Calculated properties

| Compound | Space group | Case | Functional | Remark | Result | measured |
|---|---|---|---|---|---|---|
| monoclinic Mg4Te2I3Br | Cm | - | r2SCAN+D3(BJ) | doubtful | electron effective mass 0.36 m_0 | - |
| post-aragonite calcium carbonate | - | at 2 GPa | PET-MAD-S 1.6 (machine-learned potential) | - | volume 10.3 A^3/atom | CaCO3 (R-3c) at ambient pressure: volume = 12.29 Å³/atom (298 K, diffraction) |
| tetragonal Pt4Cu3Al | I4/mmm | - | HSE | - | calculated bandgap 0.00 eV | - |
| monoclinic TiSn2PtS8 | Cm | at 4 GPa | r2SCAN+rVV10 | - | distance from platinum to the furthest atom in its first coordination sphere 2.386 Å; relative volume change -9.007 % | - |